We ran r2SCAN meta-GGA on RhNi3Al4 [P4/mmm] and found that its second-order elastic constant C33 is 242.3 GPa, its second-order elastic constant C44 is 129.4 GPa and its Hill-averaged Poisson ratio is 0.317.

When Ni5PbGe [P4/mmm] (on the lattice of Pt5PbGe) is calculated with r2SCAN meta-GGA, the second-order elastic constant C33 is 42.61 GPa, the second-order elastic constant C44 is 14.73 GPa, the Hill-averaged Poisson ratio is 0.211, the longitudinal wave velocity of the polycrystalline aggregate is 2.574 km s⁻¹, the polycrystalline transverse sound velocity is 1.558 km s⁻¹ and the Debye temperature from elastic constants is 199.9 K.

We ran N12 on Sc4BSb2 [I4/mmm] and found that its second-order elastic constant C33 is 191.9 GPa, its second-order elastic constant C44 is 14.44 GPa and its Hill-averaged Poisson ratio is 0.295.

When InGa2Al3Sb6 [R3] is calculated with DFT (PBEsol), the second-order elastic constant C33 is 105.8 GPa, the second-order elastic constant C44 is 21.91 GPa, the Hill-averaged Poisson ratio is 0.273, the empirically estimated Vickers hardness is 4.133 GPa, the longitudinal wave velocity of the polycrystalline aggregate is 4.209 km s⁻¹ and the polycrystalline transverse sound velocity is 2.353 km s⁻¹.

When Ta8N [P4_2/mnm] is calculated with r2SCAN meta-GGA, the second-order elastic constant C33 is 320.7 GPa, the second-order elastic constant C44 is 90.06 GPa, the Hill-averaged Poisson ratio is 0.337, the longitudinal wave velocity of the polycrystalline aggregate is 4.545 km s⁻¹, the polycrystalline transverse sound velocity is 2.251 km s⁻¹ and the Debye temperature from elastic constants is 294.8 K.

We ran DFT (PBEsol) on Sc2Rh4ZnAl [R-3m] and found that its second-order elastic constant C33 is 288.6 GPa, its second-order elastic constant C44 is 75.98 GPa, its Hill-averaged Poisson ratio is 0.307, its longitudinal wave velocity of the polycrystalline aggregate is 5.754 km s⁻¹, its polycrystalline transverse sound velocity is 3.035 km s⁻¹ and its Debye temperature from elastic constants is 414.0 K.

When La3CuTiS7 [P6_3] is calculated with r2SCAN meta-GGA, the second-order elastic constant C33 is 81.11 GPa, the second-order elastic constant C44 is 30.79 GPa, the Hill-averaged Poisson ratio is 0.300, the longitudinal wave velocity of the polycrystalline aggregate is 4.781 km s⁻¹, the polycrystalline transverse sound velocity is 2.557 km s⁻¹ and the Debye temperature from elastic constants is 298.5 K.

We ran r2SCAN meta-GGA on Zr5Au3 [P4/mmm] and found that its second-order elastic constant C33 is 155.1 GPa, its second-order elastic constant C44 is 55.93 GPa, its Hill-averaged Poisson ratio is 0.366, its longitudinal wave velocity of the polycrystalline aggregate is 4.167 km s⁻¹, its polycrystalline transverse sound velocity is 1.917 km s⁻¹ and its Debye temperature from elastic constants is 234.0 K.

When SrMgPd2Hg [I-4m2] (on the lattice of SrMgPd2Zn) is calculated with r2SCAN meta-GGA, the second-order elastic constant C33 is 149.2 GPa, the second-order elastic constant C44 is 22.41 GPa, the Hill-averaged Poisson ratio is 0.400, the longitudinal wave velocity of the polycrystalline aggregate is 3.825 km s⁻¹, the polycrystalline transverse sound velocity is 1.562 km s⁻¹ and the Debye temperature from elastic constants is 191.5 K.

When Sc5C3N [P6_3mc] is calculated with r2SCAN meta-GGA, the second-order elastic constant C33 is 179.4 GPa, the second-order elastic constant C44 is 42.68 GPa, the Hill-averaged Poisson ratio is 0.355, the longitudinal wave velocity of the polycrystalline aggregate is 7.431 km s⁻¹, the polycrystalline transverse sound velocity is 3.527 km s⁻¹ and the Debye temperature from elastic constants is 472.1 K.

When RbBiSTe [R3m] is calculated with r2SCAN meta-GGA, the second-order elastic constant C33 is 52.94 GPa, the second-order elastic constant C44 is 20.74 GPa, the Hill-averaged Poisson ratio is 0.267, the longitudinal wave velocity of the polycrystalline aggregate is 3.207 km s⁻¹, the polycrystalline transverse sound velocity is 1.809 km s⁻¹ and the Debye temperature from elastic constants is 185.4 K.

When RbMgNaTe2 [I-4m2] is calculated with DFT (PBEsol), the second-order elastic constant C33 is 28.41 GPa, the second-order elastic constant C44 is 3.58 GPa, the Hill-averaged Poisson ratio is 0.313, the longitudinal wave velocity of the polycrystalline aggregate is 2.675 km s⁻¹, the polycrystalline transverse sound velocity is 1.395 km s⁻¹ and the Debye temperature from elastic constants is 143.5 K.

We ran DFT (PBEsol) on β-cristobalite-type germanium oxide [I-42d] and found that its second-order elastic constant C33 is 46.93 GPa, its second-order elastic constant C44 is 16.71 GPa, its Hill-averaged Poisson ratio is 0.236, its longitudinal wave velocity of the polycrystalline aggregate is 3.700 km s⁻¹, its polycrystalline transverse sound velocity is 2.175 km s⁻¹ and its Debye temperature from elastic constants is 284.1 K. Measurements on GeO2 (amorphous) find a Poisson's ratio of 0.192, a transverse speed of sound of 2.21 km/s (290 K) and a Debye temperature of 307 K (from elastic constants, sound velocities). Measurements on GeO2 (rutile, P42/mnm) find a longitudinal speed of sound of 8.56 km/s (298 K).

We ran DFT (PBEsol) on SrAgAl [P-62m] and found that its second-order elastic constant C33 is 94.30 GPa, its second-order elastic constant C44 is 33.98 GPa, its Hill-averaged Poisson ratio is 0.274, its longitudinal wave velocity of the polycrystalline aggregate is 3.975 km s⁻¹, its polycrystalline transverse sound velocity is 2.218 km s⁻¹ and its Debye temperature from elastic constants is 255.1 K.

We ran r2SCAN meta-GGA on Pd5PbGe [P4/mmm] and found that its second-order elastic constant C33 is 213.7 GPa, its second-order elastic constant C44 is 59.07 GPa, its Hill-averaged Poisson ratio is 0.341, its longitudinal wave velocity of the polycrystalline aggregate is 4.368 km s⁻¹, its polycrystalline transverse sound velocity is 2.143 km s⁻¹ and its Debye temperature from elastic constants is 281.0 K.

We ran r2SCAN meta-GGA on SrMg4Ge3 [P4/mmm] and found that its second-order elastic constant C33 is 109.6 GPa, its second-order elastic constant C44 is 43.87 GPa, its Hill-averaged Poisson ratio is 0.183, its longitudinal wave velocity of the polycrystalline aggregate is 5.464 km s⁻¹, its polycrystalline transverse sound velocity is 3.403 km s⁻¹ and its Debye temperature from elastic constants is 394.9 K.

We ran r2SCAN meta-GGA on MoW6Al [R-3m] and found that its second-order elastic constant C33 is 482.7 GPa, its second-order elastic constant C44 is 113.8 GPa, its Hill-averaged Poisson ratio is 0.311, its longitudinal wave velocity of the polycrystalline aggregate is 5.250 km s⁻¹, its polycrystalline transverse sound velocity is 2.752 km s⁻¹ and its Debye temperature from elastic constants is 366.0 K.

We ran DFT (PBEsol) on Nb8Tl [I4/mmm] and found that its second-order elastic constant C33 is 258.0 GPa, its second-order elastic constant C44 is 54.61 GPa and its Hill-averaged Poisson ratio is 0.393.

We ran HSE06 hybrid DFT on V2CS [P6_3/mmc] and found that its second-order elastic constant C33 is 379.5 GPa, its second-order elastic constant C44 is 134.2 GPa, its Hill-averaged Poisson ratio is 0.326, its longitudinal wave velocity of the polycrystalline aggregate is 7.763 km s⁻¹, its polycrystalline transverse sound velocity is 3.947 km s⁻¹ and its Debye temperature from elastic constants is 589.6 K.

We ran DFT-LDA on Ba2SrAlO [P4/mmm] and found that its second-order elastic constant C33 is 80.23 GPa, its second-order elastic constant C44 is 27.71 GPa, its Hill-averaged Poisson ratio is 0.258, its longitudinal wave velocity of the polycrystalline aggregate is 4.067 km s⁻¹, its polycrystalline transverse sound velocity is 2.322 km s⁻¹ and its Debye temperature from elastic constants is 250.8 K.

We ran DFT (PBEsol) on La6InSn2 [P-62m] and found that its second-order elastic constant C33 is 51.25 GPa, its second-order elastic constant C44 is 16.12 GPa, its Hill-averaged Poisson ratio is 0.365, its longitudinal wave velocity of the polycrystalline aggregate is 3.118 km s⁻¹, its polycrystalline transverse sound velocity is 1.435 km s⁻¹ and its Debye temperature from elastic constants is 151.7 K.

We ran rVV10 on TaWSSe3 [P-3m1] (at 8 GPa) and found that its second-order elastic constant C33 is 162.3 GPa, its second-order elastic constant C44 is 26.04 GPa and its Hill-averaged Poisson ratio is 0.296.

We ran r2SCAN meta-GGA on tetragonal pentavanadium trisilicide and found that its second-order elastic constant C33 is 377.1 GPa, its second-order elastic constant C44 is 109.7 GPa, its Hill-averaged Poisson ratio is 0.242, its longitudinal wave velocity of the polycrystalline aggregate is 8.334 km s⁻¹, its polycrystalline transverse sound velocity is 4.863 km s⁻¹ and its Debye temperature from elastic constants is 686.0 K. In experiments on it, the Poisson's ratio is 0.271, the longitudinal speed of sound is 7.82 km/s (by ultrasonic measurement) and the transverse speed of sound is 4.38 km/s (ultrasonic). In experiments on V5Si3 (I4/mcm), the Debye temperature is 345 K (film, Bloch-Grüneisen fit with parallel resistor, resistivity fit).

We ran r2SCAN meta-GGA on Ca2LuPt7P3 [I-4m2] and found that its second-order elastic constant C33 is 248.4 GPa, its second-order elastic constant C44 is 61.23 GPa, its Hill-averaged Poisson ratio is 0.336, its longitudinal wave velocity of the polycrystalline aggregate is 4.340 km s⁻¹, its polycrystalline transverse sound velocity is 2.156 km s⁻¹ and its Debye temperature from elastic constants is 278.3 K.

When FrKNaSb [P-3m1] is calculated with HSE06 hybrid DFT, the second-order elastic constant C33 is 5.79 GPa, the second-order elastic constant C44 is 6.66 GPa, the Hill-averaged Poisson ratio is 0.201, the longitudinal wave velocity of the polycrystalline aggregate is 2.091 km s⁻¹, the polycrystalline transverse sound velocity is 1.279 km s⁻¹ and the Debye temperature from elastic constants is 118.8 K.

We ran r2SCAN meta-GGA on Zr3PtNiAgAl3 [P-6] and found that its second-order elastic constant C33 is 174.0 GPa, its second-order elastic constant C44 is 92.53 GPa, its Hill-averaged Poisson ratio is 0.318, its longitudinal wave velocity of the polycrystalline aggregate is 5.398 km s⁻¹, its polycrystalline transverse sound velocity is 2.786 km s⁻¹ and its Debye temperature from elastic constants is 358.2 K.

When HgZnSSe [R3m] is calculated with DFT (PBEsol), the second-order elastic constant C33 is 107.4 GPa, the second-order elastic constant C44 is 19.03 GPa, the Hill-averaged Poisson ratio is 0.347, the longitudinal wave velocity of the polycrystalline aggregate is 3.716 km s⁻¹, the polycrystalline transverse sound velocity is 1.800 km s⁻¹ and the Debye temperature from elastic constants is 209.1 K.

We ran DFT (PBEsol) on Y2PbC [P6_3/mmc] and found that its second-order elastic constant C33 is 147.7 GPa, its second-order elastic constant C44 is 43.25 GPa, its Hill-averaged Poisson ratio is 0.245, its longitudinal wave velocity of the polycrystalline aggregate is 4.427 km s⁻¹, its polycrystalline transverse sound velocity is 2.574 km s⁻¹ and its Debye temperature from elastic constants is 302.1 K.

When Pd2Te3 [R-3m] is calculated with rVV10, the second-order elastic constant C33 is 73.36 GPa, the second-order elastic constant C44 is 31.80 GPa, the Hill-averaged Poisson ratio is 0.352, the longitudinal wave velocity of the polycrystalline aggregate is 3.401 km s⁻¹, the polycrystalline transverse sound velocity is 1.624 km s⁻¹ and the Debye temperature from elastic constants is 186.5 K.

We ran r2SCAN meta-GGA on Lu4AuCu2Ga [R-3m] and found that its second-order elastic constant C33 is 156.2 GPa, its second-order elastic constant C44 is 38.25 GPa, its Hill-averaged Poisson ratio is 0.303, its longitudinal wave velocity of the polycrystalline aggregate is 3.576 km s⁻¹, its polycrystalline transverse sound velocity is 1.901 km s⁻¹ and its Debye temperature from elastic constants is 232.1 K.

We ran r2SCAN meta-GGA on MoCrGaC [P-3m1] and found that its second-order elastic constant C33 is 342.6 GPa, its second-order elastic constant C44 is 139.4 GPa, its Hill-averaged Poisson ratio is 0.272, its longitudinal wave velocity of the polycrystalline aggregate is 6.550 km s⁻¹, its polycrystalline transverse sound velocity is 3.665 km s⁻¹ and its Debye temperature from elastic constants is 530.0 K.

We ran DFT (PBEsol) on LiYbAg2P2 [P-3m1] and found that its second-order elastic constant C33 is 116.4 GPa, its second-order elastic constant C44 is 32.54 GPa, its Hill-averaged Poisson ratio is 0.311, its longitudinal wave velocity of the polycrystalline aggregate is 4.132 km s⁻¹, its polycrystalline transverse sound velocity is 2.162 km s⁻¹ and its Debye temperature from elastic constants is 281.5 K.